With r2SCAN+D4, we obtain for ZrGeTe₃ [Pnma] a cell volume per atom of 32.3 A^3/atom.
Calculations on La2O2(CO3) [Ama2] with r2SCAN+rVV10 yield a theoretical density of 5.39 g/cm³, a signed distance to the hull of all other phases (positive above) of 23 meV atom⁻¹ and a cohesive energy per atom of 6.87 eV atom⁻¹.
With r2SCAN+rVV10, we obtain for Mg4Se3S [R3m] a net spin moment of 0.00 μB per atom.
With r2SCAN+rVV10, we obtain for K2TeS2 [Cmc21] an ε(0) of 10.1.
Experiment gives Ag2GeS3 (Cmc21) a volume of 22.06 Å³/atom (diffraction). With r2SCAN meta-GGA, we obtain for Ag2GeS3 [Cc] a cell volume per atom of 21.8 A^3/atom.
With DFT (PBEsol), we obtain for Co₂DyGe₂ [I4/mmm] an increase in Raman shift of the highest-energy Raman-allowed mode under a linear compression of 1% of 15.1 cm⁻¹.
With r2SCANh, we obtain for LaGeS3 [P21/c] an enthalpy of formation of -1.50 eV atom⁻¹.
Calculations on Cd₂SiO₄ [R3̄] with r2SCAN meta-GGA yield a cell volume per atom of 14.2 A^3/atom.
Calculations on BiGaSe3 [P21/m] with r2SCAN+rVV10 yield a theoretical density of 5.90 g/cm³, a signed distance to the hull of all other phases (positive above) of 52 meV atom⁻¹ and a cohesive energy per atom of 3.25 eV atom⁻¹.
With r2SCAN+rVV10, we obtain for In₃Ca₄Ge₄ [C2/m] a cell volume per atom of 24.0 A^3/atom.
Calculations on CdSc₂N [Pmmn] with r2SCAN meta-GGA (remark: the magnetic order is undecided) yield a largest site-resolved magnetic moment of 0.12 μB, a saturation magnetic polarisation Js of 0.10 T and a magnitude of the spin polarisation of the Fermi-level density of states of 27 %.
With r2SCAN with independent particles and r2SCANh's gap, at 589 nm, we obtain for TiHf₃Pb₄O₁₂ [Pm] (gap: own, wavelength: 589, thickness: 500) a real part of the refractive index at 589 nm (provided the direct gap exceeds the photon energy) of 2.39 and a double refraction at 589 nm (if that is longer than the direct-gap wavelength) of 0.044.